DFT results

* ZrSiO4 (zirconium silicate) in #141, +1.5% isotropic strain within the (100) plane: PET-OMAD-S+D3(BJ) (machine-learned potential) E_strain 7.625 meV per atom, half-trace of the in-plane stress tensor (compression negative) 7.332 GPa
* SnPtSe4 in #164, +1.5% isotropic strain within the (0001) plane: rVV10 mean atomic volume 24.4 Å³/atom
* Co2Mn in I4/mcm: GGA-PBE (remark: doubtful: it includes the strain energy of another functional's geometry) formation energy from the elements 0.30 eV per atom
* EuCo2Al9 in P6/mmm, at 15 GPa: GGA-PBEsol calculated electronic band gap 0.00 eV
* HgBr2 (mercuric bromide) in #137, -1% isotropic strain within the (001) plane: DFT-LDA mean atomic volume 30.7 Å³/atom; vs expt.: unstrained HgBr2 (Cmc21): volume = 32.73 Å³/atom (diffraction)
* In3GaSe3S in P3m1, +1% biaxial strain in the (0001) plane, other dimensions held: PBE+D3(BJ) average nearest-neighbor distance ⟨dNN⟩ 2.597 Å, min. In–1NN distance 2.556 Å, distance from indium to the furthest atom in its first coordination sphere 2.792 Å
* zinc-blende SiGe, under 4 GPa pressure: GFN1-xTB (tight binding) (remark: without LO-TO splitting) highest Γ-point phonon frequency 362 cm^-1; vs expt.: Si0.5Ge0.5 (diamond-type random alloy, Fd-3m): highest zone-centre phonon = 490 cm⁻¹ (film, 300 K, Raman scattering)
* Na6Cl5I in #65: GGA-PBEsol cell parameter a 5.803 Å, unit cell dimension b 17.20 Å, unit-cell parameter c 5.797 Å, theoretical density 2.538 g/cc, average nearest-neighbor distance ⟨dNN⟩ 2.800 Å
* LiMnPO4 (lithium manganese phosphate) in #62, +1.5% axial strain in the [001] direction: GGA-PBEsol (remark: not the ground state) cell parameter a 10.34 Å, unit cell dimension b 6.063 Å, unit-cell parameter c 4.790 Å, theoretical density 3.469 g/cc, average nearest-neighbor distance ⟨dNN⟩ 1.711 Å, min. O–1NN distance 1.536 Å; vs expt.: LiMnPO4 (Pnma): a = 10.419, b = 6.088, c = 4.73 Å (150 K, four-circle X-ray diffraction, on the paper's own axes); unstrained LiMnPO4 (lithiophyllite, Pnma): density = 3.542 g/cm³ (X-ray cell)
* SnSiO4 in #51: PET-MAD-S 1.6 (machine-learned potential) mean atomic volume 22.0 Å³/atom
* InAlN2 in #156, +1% isotropic strain within the (0001) plane: GGA-PBEsol (remark: without LO-TO splitting) highest Γ-point phonon frequency 697 cm^-1
* SnGe3 in P3m1, +4.5% shear strain between [1-100] and [0001]: rev-vdW-DF2 DOS near EF (about ±0.2 eV) 0.101 states/eV per atom, E_strain 4.452 meV per atom, shear stress 1.164 GPa
* gamma-indium sulfide, -1% isotropic strain within the (0001) plane: GLLB-SC calculated lowest direct bandgap 1.935 eV; vs expt.: unstrained In2S3 (β, I41/amd): smallest direct gap = 2.03 eV (300 K, optical)
* Ba2ZrTiO6 in #25, under 6 GPa pressure: GGA-PBE mean atomic volume 13.7 Å³/atom
* GaAlBi2 in #156: r2SCAN+SOC DOS near EF (about ±0.2 eV) 0.061 states/eV per atom
* Ca2SiO4 (dicalcium silicate) in #186: r2SCAN+rVV10 (remark: doubtful: it includes the strain energy of another functional's geometry) formation energy from the elements -3.16 eV per atom; vs expt.: Ca2SiO4 (orthorhombic): formation enthalpy = -2318 kJ/mol